Task: estimate the rVV10 result for Bi8Te3 (R-3m).
Answer: modulus of rigidity (Hill average) 18.22 GPa, modulus of elasticity (Hill average) 46.48 GPa, c11 66.11 GPa, c12 24.32 GPa and c13 24.17 GPa

Task: estimate the PBEsol result for a (11-20)-oriented slab of TaTiSi2 (~7 Å thick ({110} of the parent cubic lattice), outermost Si replaced by Ge).
Answer: mean density of states in a window of roughly ±0.2 eV centred on EF 0.806 states/eV per atom, spin polarisation of the electronic states near the Fermi level 7.40 % and maximum site-projected spin moment 0.163 μ_B

Q: What does r2SCAN give for neutral aluminum on the niobium site (AlNb) (next to 1 C and 3 N) in Nb3AlC2N2 (P3m1) (32-atom simulation cell)?
A: The mean density of states in a window of roughly ±0.4 eV centred on EF is 0.307 states/eV per atom.

Task: estimate the PBEsol result for Pb4Cd2Sn2AsTe7 (Cm) (long dopant–dopant distance).
Answer: computed gap between the highest occupied and lowest unoccupied levels 0.000 eV

Task: estimate the r²SCAN+SOC result for Ge substituting for In in In2SnO5 (Cmcm) (1 in 8) (remark: doubtful: it includes the strain energy of another functional's geometry).
Answer: energy of substitution 1.5 eV

Task: estimate the RS-DDH result for phosphorus substituting for selenium (PSe) in ordered CdS0.5Se0.5 (P-4m2) (sublattice concentration 1/8) (remark: doubtful: the cells may be in different spin or electronic states, so their differences needn't come from the stated change).
Answer: computed widest band gap in the vicinity of the Fermi level 0.980 eV

Q: What does SOGGA give for yttrium substituting for lanthanum (YLa) in CsLaSTe (R3m) (sublattice concentration 1/13)?
A: The energy of substitution is 0.2 eV.

Task: estimate the r²SCAN+SOC result for a neutral vacancy on the tantalum sublattice (VTa) (site 2 of 3) in HfTa5C6 (P-3m1) (48-atom supercell, elemental reference states) (remark: doubtful: it includes the strain energy of another functional's geometry).
Answer: E_f 4.0 eV

Task: estimate the HSEsol result for the (010) surface of Sc6GeSe2S3 (C2/m) (16.8 Å film).
Answer: computed electronic band gap 0.0 eV

Q: What does r2SCAN give for the (010) surface of Mn2Co3Si (Cmmm) (11.9 Å film)?
A: The work function is 4.7 eV.

Q: What does HSE06 give for La substituting for Y in YCu3Al2 (Cmcm) (1 in 4)?
A: The energy of substitution is -0.2 eV.

Q: What does r2SCAN give for La2ZnPtO6 (11-20) (R-3) (5.7-Å-thick slab)?
A: The valence band maximum below the vacuum level is 5.7 eV.

Task: estimate the PET-MAD-S 1.6 (machine-learned potential) result for RaCoO6At (P312).
Answer: bulk modulus 86 GPa

Task: estimate the r²SCAN+rVV10 result for Pd3Te2 (0001) (R32) (10.6-Å-thick slab).
Answer: work function 5.1 eV

Q: What does r²SCAN+D3(BJ) give for a neutral S vacancy (next to 1 Sb) in HSbS2 (P-1) (32-atom cell, from the pure elements)?
A: The E_f is 1.5 eV.

Q: What does HSEsol give for a neutral vacancy on the chromium sublattice (VCr) (site 2 of 4) in Ta3Cr8Ga (P3m1) (36-atom simulation cell)?
A: The mean density of states in a window of roughly ±0.4 eV centred on EF is 0.524 states/eV per atom.

Task: estimate the PBEsol result for a 2D sheet of GeS (germanium monosulfide) (remark: doubtful).
Answer: valence band maximum below the vacuum level 6.5 eV

Task: estimate the HSE06 result for Zn7Ga3 (P-1) (remark: doubtful: it includes the strain energy of another functional's geometry).
Answer: enthalpy of formation 0.1 eV atom⁻¹

Task: estimate the MACE-MPA-0 (machine-learned potential) result for tin substituting for vanadium (Sn_V) in TiV2Pt9 (P4/mmm) (sublattice concentration 1/8).
Answer: energy of substitution 0.2 eV

Task: estimate the HSE06 result for Cu3SbS4 (Pmn2_1).
Answer: mean density of states in a window of roughly ±0.4 eV centred on EF 0.024 states/eV per atom

Q: What does LDA give for Ag2CuIn4 (001) (C2/m) (16.2-Å-thick slab)?
A: The mean density of states in a window of roughly ±0.2 eV centred on EF is 0.447 states/eV per atom.

Task: estimate the LDA result for indium substituting for gallium (InGa) (5-fold site) in LaGa6 (P4/nbm) (sublattice concentration 1/24).
Answer: mean density of states in a window of roughly ±0.4 eV centred on EF 0.240 states/eV per atom

Task: estimate the r2SCAN result for a neutral vacancy on the oxygen sublattice (VO) (site 3 of 4) in CuZn2P2O8 (P-1) (26-atom simulation cell).
Answer: maximum host-atom displacement 0.317 Å

Task: estimate the MS-B86bl result for Co (cobalt) (Fm-3m).
Answer: mean density of states in a window of roughly ±0.4 eV centred on EF 0.715 states/eV per atom, spin polarisation of the electronic states near the Fermi level -56.27 % and maximum site-projected spin moment 1.765 μ_B
Measurements on Co (cubic close-packed (fcc), nanocrystalline, Fm-3m) find an ordered moment of 1.8 μB (film, 21.6 nm, for Co, 300 K, SQUID magnetometry).